{"compound": "Bi4SSeTe4", "space_group": "Cm", "method": "PBEsol+D3(BJ)", "V/N [Å^3/atom]": 29.7}
{"compound": "HfIr2Cu", "space_group": "No. 123", "method": "TPSS", "V/N [Å^3/atom]": 14.9}
{"compound": "CaIn2Se4", "space_group": "I422", "method": "PBEsol", "V/N [Å^3/atom]": 26.7}
{"compound": "TaWCoRu5", "space_group": "Immm", "method": "OFR2", "V/N [Å^3/atom]": 13.8}
{"compound": "Zr4MgSiC2", "space_group": "P-6m2", "method": "PBEsol", "V/N [Å^3/atom]": 17.2}
{"compound": "Sr2PtO4", "space_group": "No. 65", "method": "PBEsol", "V/N [Å^3/atom]": 16.5}
{"compound": "BaW2Se6", "space_group": "No. 12", "method": "HSE06", "V/N [Å^3/atom]": 28.6}
{"compound": "Heusler LiIrGa2", "method": "PET-OMat-S (machine-learned potential)", "V/N [Å^3/atom]": 14.2, "lab value": "volume = 13.53 Å³/atom (diffraction)"}
{"compound": "GaAlAsSb", "space_group": "No. 160", "method": "PBEsol", "V/N [Å^3/atom]": 25.8}
{"compound": "SrZnInSi2", "space_group": "Imm2", "method": "PET-OMAD-S (machine-learned potential)", "V/N [Å^3/atom]": 21.1}
{"compound": "Cr2IrRh", "space_group": "No. 123", "method": "PBEsol", "V/N [Å^3/atom]": 12.6}
{"compound": "Ge4S2SeTe", "space_group": "No. 8", "system": "pressure: 2 GPa", "method": "PBEsol", "V/N [Å^3/atom]": 20.9}
{"compound": "SnGe2C", "space_group": "No. 160", "method": "PET-OMat-S (machine-learned potential)", "V/N [Å^3/atom]": 20.0}
{"compound": "Pd2CuSn", "space_group": "P4/mmm", "method": "r²SCAN-L", "V/N [Å^3/atom]": 15.7}
{"compound": "Ca2Pd2Li", "space_group": "Immm", "method": "HISS", "V/N [Å^3/atom]": 22.1}
{"compound": "Zn2HfO4", "space_group": "No. 55", "method": "PET-MAD-S 1.6 (machine-learned potential)", "V/N [Å^3/atom]": 11.7}